Calculated properties

formula  symmetry  functional  result  measured
HgAs2  Pna21  r²SCAN+rVV10  V/N 27.0 Å³ per atom  -
NaAgBi2S4  #74  DFT-r2SCAN  density 6.10 g/cm^3; formation energy ΔE_cp relative to the most competing phases 10 meV per atom; cohesive energy of the solid 3.13 eV/atom  -
LiSr4AsSe3  #156  DFT-r2SCAN  enthalpy of formation -1.96 eV/atom  -
Bi2Ge2Te5  P3m1  vdW-DF-cx  theoretical lowest direct bandgap 0.30 eV  -
Ti8MoIr  #85  DFT-r2SCAN  magnetization M 0.00 μB/atom  -
CuFeO(PO4)  #15  DFT-r2SCAN  V/N 10.8 Å³ per atom  CuFeO(PO4) (Pnma): volume = 10.77 Å³/atom (diffraction)
CeFe2B6  #71  DFT-PBE  density 6.53 g/cm^3; formation energy ΔE_cp relative to the most competing phases -46 meV per atom; cohesive energy of the solid 6.31 eV/atom; N(E_F) 0.35 per eV per atom  -
ZrPtAl  #187  DFT-r2SCAN  theoretical electronic band gap 0.00 eV  -